| Crystal | Space group | System | Theory | Remark | Result | experimental value |
|---|---|---|---|---|---|---|
| GaAl6P6As | R3m | - | r2SCAN+D4 | - | calculated widest gap near the Fermi level 1.694 eV; calculated gap between filled and empty levels 1.694 eV | - |
| YbHg2 | - | (11-20) film, with a thickness of about 10 Å | HSE06 hybrid DFT | - | calculated band gap 0.00 eV | - |
| Al6P5Sb | C2 | (100)-oriented surface, t_film = 17.7 Å | MACE-MPA-0+D3(BJ) (machine-learned potential) | - | surface energy 1.10 J/m2 | - |
| CoNi3 | P4/mmm | (110)-oriented surface, t_film = 3.5 Å | DFT (PBEsol) | - | density of states within about 0.2 eV of the Fermi level 1.565 states/eV per atom; spin polarisation near the Fermi level -78.33 %; largest spin moment on one atom 1.863 μB | - |
| SrAuBi | P6_3mc | (11-20)-oriented surface, t_film = 7.2 Å | HSEsol+SOC | doubtful: the k-points may have missed a band edge, or a crossing of bands | ionization energy 3.92 eV | - |
| Zn2WO4 | C2/c | (001)-oriented surface, t_film = 8.7 Å | HISS | doubtful: the cells may differ in a second way, such as a distortion that only some of them made, so their differences needn't come from the stated change | ionization energy 5.73 eV | - |
| BaVRuO6 | P312 | (11-20)-oriented surface, t_film = 10.2 Å | r2SCAN+D3(BJ)-ATM | not the ground state; doubtful: it includes the strain energy of another functional's geometry | surface energy 0.50 J/m2 | - |
| ZnGa4As4S | R3m | - | DFT (PBEsol) | without LO-TO splitting | top optical phonon 337 cm-1 | - |
| ZrAg5 | C2/m | gold substitutional on silver (next to 12 Ag), 1 of 30 replaced | HSE06 hybrid DFT | - | substitution energy -0.11 eV | - |
| WC-type zirconium monotelluride | - | sodium substitutional on zirconium, with 2.78% sodium | r2SCAN meta-GGA | - | density of states within about 0.4 eV of the Fermi level 0.310 states/eV per atom | - |
| ZrSnS2Te2 | - | bromine substitutional on sulfur (next to 2 Sn and 1 Zr) in a sheet, 1 of 12 replaced | SOGGA | - | calculated gap between filled and empty levels 0.000 eV | - |
| D019 MoIr3 | - | chromium substitutional on iridium, 1 of 18 replaced | SevenNet-0 (machine-learned potential) | - | substitution energy 0.20 eV | - |
| silver aluminium diselenide (AgAlSe2) | P-4m2 | neutral selenium-site vacancy, 32-atom host supercell | DFT (PBEsol) | - | calculated widest gap near the Fermi level 0.749 eV; calculated gap between filled and empty levels 0.749 eV | undoped AgAlSe2 (I-42d): band gap = 2.5 eV |
| InAl2B2As5 | R3m | (11-20)-oriented surface, t_film = 5.7 Å | PET-OMAD-S+D3(BJ) (machine-learned potential) | - | surface energy 0.70 J/m2 | - |
| VNiGe | P2_1/m | (001)-oriented surface, t_film = 20.1 Å | DFT (PBEsol) | - | density of states within about 0.2 eV of the Fermi level 0.709 states/eV per atom | - |
| geikielite (magnesium titanium trioxide) | - | (10-11)-oriented surface, t_film = 16.7 Å | r2SCAN+D3(BJ) | - | ionization energy 6.49 eV | - |
| WVO4 | P-421m | - | DFT (PBEsol) | - | density of states within about 0.4 eV of the Fermi level 0.418 states/eV per atom; shear modulus (Hill average) 125.1 GPa; Young's modulus (Hill average) 326.7 GPa; elastic constant C11 379.0 GPa; elastic constant C12 260.0 GPa; elastic constant C13 203.2 GPa | - |
| Ga3AlBAs5 | Cm | (010)-oriented surface, t_film = 3.9 Å | r2SCAN+D3(BJ) | - | electron affinity 3.71 eV | - |
| Ta2WVS8 | Imm2 | neutral S vacancy (site 2 of 4), 24-atom cell | rVV10 | - | density of states within about 0.4 eV of the Fermi level 0.571 states/eV per atom | - |
| WRhNi6 | I4/mmm | (100)-oriented surface, t_film = 7.3 Å | HSE06 hybrid DFT | - | calculated band gap 0.00 eV | - |
| Zr2TiAl | Fm-3m | (110)-oriented surface, t_film = 7.2 Å | r2SCAN meta-GGA | - | surface energy 1.74 J/m2 | - |
| HfTaSSe3 | P3m1 | - | r2SCAN+D3(BJ) | - | lattice constant a 3.590 Å; lattice constant c 12.28 Å | - |
| YZnRhGe2 | I-4m2 | (100) surface, 6.0 Å film | DFT (PBEsol) | - | work function 4.26 eV | - |
| Co3CuAl4 | P4/mmm | (110) surface, 6.0 Å film | r2SCAN meta-GGA | - | density of states within about 0.2 eV of the Fermi level 0.691 states/eV per atom | - |